Simulation summary

Task: estimate the r2SCAN+SOC result for Al4AuCu3 (#123) (fixed Rh3AuAl4 cell).
Answer: calculated band gap 0.00 eV

Task: estimate the r2SCAN result for Zn2NiSi (P63/mmc).
Answer: calculated band gap 0.00 eV

Q: What does r2SCAN give for ordered SrCaMgSbAs0.5P0.5 (#8)?
A: The calculated band gap is 1.11 eV.

Task: estimate the LDA result for CuInSSe (I212121).
Answer: calculated band gap 0.00 eV
When CuInSSe (alloy, I-42d) is measured, the band gap is 1.2 eV.

Q: What does r2SCAN give for SnAg2Au (#123)?
A: The calculated band gap is 0.00 eV.

Task: estimate the B1WC result for HgLi2SiS3Se (#8).
Answer: calculated band gap 2.57 eV

Q: What does HSE06 give for ordered Mg0.4Cd0.6S (#44) (biaxially strained by +1% in the (100) plane)?
A: The calculated band gap is 2.67 eV.

Q: What does SCAN+rVV10 give for PdCa5 (#189)?
A: The calculated band gap is 0.00 eV.

Task: estimate the optB88-vdW result for Hf4ScN4 (#87).
Answer: calculated band gap 0.00 eV

Task: estimate the rVV10 result for SiBr3 (#148) (at a pressure of 1 GPa).
Answer: calculated band gap 3.56 eV

Q: What does HSE06 give for SrLaGa2 (Amm2)?
A: The calculated band gap is 0.00 eV.

Task: estimate the HSE06 result for TiBiCuS4 (#74) (remark: doubtful).
Answer: calculated band gap 0.41 eV